First-principles data

- SrAsNO2 (P4/mmm): PBEsol density 6.059 g/cc, average nearest-neighbor distance ⟨d<sub>NN</sub>⟩ 2.069 Å, unit cell dimension a 3.919 Å, lattice parameter c 3.722 Å, average distance from the As site to its 6 nearest neighbors 1.927 Å
- Ge5Si3 (P3m1), at 1.5 GPa: PBE0 theoretical energy band gap 1.6 eV
- ScZrCo4 (F-43m): PBEsol average volume per atom 13 Å³/atom
- WMoSe<sub>4</sub> (P2<sub>1</sub>/m), uniaxial [100] strain of -2.4%: PBE+D3(BJ) longest Mo–neighbour distance in the first coordination sphere 2.767 Å, average strain perpendicular to the loading direction 0.670 %
- VAl<sub>3</sub>O<sub>6</sub> (R3), (0001)-plane biaxial strain: -2%: PET-OMat-S (machine-learned potential) ΔE vs. the undeformed cell 11.51 meV per atom, avg. in-plane stress (+ = tension) -10.30 GPa
- AuSn<sub>2</sub> (Fm-3m): PBE+D3 electronic density of states near the Fermi level (within about 0.2 eV) 0.547 states/eV per atom
- TaNbO<sub>5</sub> (P1), P1 atomic arrangement with 33% mixed pairs: PBE (remark: doubtful: the cells may differ in a second way, such as a distortion that only some of them made, so their differences needn't come from the stated change) average volume per atom 14 Å³/atom
- Ge<sub>2</sub>ZrSiO<sub>6</sub> (Amm2): PBE formation energy -2.2 eV per atom
- In<sub>2</sub>Ga<sub>3</sub>AlSb<sub>6</sub> (Pmm2), (100)-plane biaxial strain: -1.2%: PBEsol longest In–neighbour distance in the first coordination sphere 2.786 Å, out-of-plane strain ε<sub>⊥</sub> for the (100) orientation 0.940 %
- SnSi<sub>3</sub>O<sub>8</sub> (Cmmm): PBEsol unit cell dimension a 6.040 Å, cell parameter along the b axis 6.223 Å, lattice parameter c 5.666 Å, density 5.161 g/cc, average nearest-neighbor distance ⟨d<sub>NN</sub>⟩ 1.808 Å
- Ag<sub>2</sub>CuAl<sub>9</sub> (P4/mmm), (001)-plane biaxial strain: +1.6%: r²SCAN average volume per atom 16 Å³/atom
- WMoO6, sheet: r2SCAN+SOC (remark: doubtful) E<sub>vac</sub> − E<sub>CBM</sub> 6.9 eV
- Na<sub>2</sub>Pt (P6<sub>3</sub>/mmc): r²SCAN theoretical energy band gap 0.2 eV
- KNaCr<sub>2</sub>F<sub>8</sub> (Immm): PBEsol formation energy -2.6 eV per atom
- Pb<sub>2</sub>ZrHfO<sub>6</sub> (P4/mmm): PBE theoretical direct gap E<sub>g</sub>,dir 2.269 eV
- rhombohedral indium gallium aluminum oxide (InGaAl2O6) (#146), at 2.5 GPa: WC theoretical direct gap E<sub>g</sub>,dir 3.230 eV
- NbAs<sub>2</sub> (C2/m), C2 starting geometry: PBE average volume per atom 18 Å³/atom [experimental value: volume 18.01 Å³/atom (295 K, diffraction)]
- Ru<sub>2</sub>FeV (Fm-3m): PBE average volume per atom 13 Å³/atom
- Zn<sub>2</sub>GaIn<sub>3</sub>O<sub>8</sub> (R-3m), (0001)-plane biaxial strain: +2.4%: r²SCAN ΔE vs. the undeformed cell 12.01 meV per atom, avg. in-plane stress (+ = tension) 6.480 GPa
- orthorhombic Fe<sub>3</sub>B: SCAN electronic density of states near the Fermi level (within about 0.4 eV) 0.487 states/eV per atom, spin polarization near E<sub>F</sub> -40.81 %, largest on-site spin moment 2.651 μB
- GeBiSb<sub>3</sub>Se<sub>7</sub> (P3m1): rVV10 average volume per atom 28 Å³/atom
- Mn<sub>4</sub>Te<sub>3</sub>Se (Pm-3m): SevenNet-l3i5 (machine-learned potential) (remark: not the ground state) lowest zone-centre optic mode frequency (negative when imaginary) 47.40 cm-1
- Ba<sub>2</sub>SnTiO<sub>6</sub> (Fm-3m): PBE0 theoretical direct gap E<sub>g</sub>,dir 5.026 eV
- cubic perovskite SrTiO<sub>3</sub>, uniaxial [001] strain of -1.5%: LAK average volume per atom 12 Å³/atom [experimental value: unstrained SrTiO3 (Pm-3m): volume 11.91 Å³/atom (diffraction)]